Simulation summary

According to r²SCAN, Hf2MoBe3 intermetallic (P63/mmc) has a formation energy of 0.0 eV/atom. At the GGA-PBE level, Ir2CeB2C (I4/mmm) shows a formation energy of -0.6 eV/atom. According to r2SCAN+rVV10, KClF4 (I4/mcm) has a formation energy of -1.6 eV/atom. At the r²SCAN level, PON (Cc) shows a formation energy of -1.3 eV/atom. When PON (alloy, I-42d) is measured, the formation enthalpy is -371.7 kJ/mol, or -1.284 eV/atom (298 K, high-temperature solution calorimetry in sodium molybdate melt). According to r²SCAN, Pd6BeZn2Tl intermetallic (P4/nmm) has a formation energy of -0.5 eV/atom. According to r²SCAN, europium oxide hydroxide (EuO(OH)) (P21/m) has a formation energy of -2.4 eV/atom. At the r²SCAN level, LiC3O6PF6 (R-3) shows a formation energy of -2.1 eV/atom. According to r²SCAN, CsInTe2 (cesium indium telluride) (I4/mcm) has a formation energy of -0.9 eV/atom. According to r²SCAN, Mn2Fe8C (Pmma) has a formation energy of 0.0 eV/atom. According to r²SCAN, CdAs2Te2 (C2221) has a formation energy of -0.1 eV/atom. According to r2SCAN+rVV10, Cs2Rb5Tl2Br9 (cesium rubidium thallium bromide) (Amm2) has a formation energy of -1.7 eV/atom. At the r²SCAN level, diiron trisulfide (Fe2S3) (C2/m) shows a formation energy of -0.5 eV/atom. At the r2SCAN+rVV10 level, CeSnSe4 (cerium tin selenide) (Imm2) shows a formation energy of -1.1 eV/atom. At the r²SCAN level, KTcO5P (P4122) shows a formation energy of -2.2 eV/atom. According to r²SCAN, LiScCuGa (F-43m) has a formation energy of -0.4 eV/atom. At the GGA-PBE level, KScSnS4 (P21/m) shows a formation energy of -1.2 eV/atom. According to r2SCAN+U+rVV10, Na3BiMn2O6 (P-1) has a formation energy of -1.8 eV/atom. According to r2SCAN+rVV10, In5CuPo8 (P-42m) has a formation energy of -0.2 eV/atom. At the r2SCAN+rVV10 level, Sr3Al2C12 (strontium aluminum carbide) (P-6m2) shows a formation energy of -0.1 eV/atom. At the r2SCANh level, Lu3CuSiS7 (P63) shows a formation energy of -1.7 eV/atom. At the HSE06+D3 level, PtSeBr (C2/m) shows a formation energy of -0.3 eV/atom. According to r2SCAN+rVV10, Th2O(PO4)2 (Cmce) has a formation energy of -3.3 eV/atom. At the r2SCAN+rVV10 level, diamminenickel(II) iodide (Ni(NH3)2I2) (Imm2) shows a formation energy of -0.4 eV/atom. In experiments on Ni(NH3)2I2 (phase not stated), the formation enthalpy is -350 kJ/mol (single crystal). According to r²SCAN, α-sodium iridate has a formation energy of -1.4 eV/atom.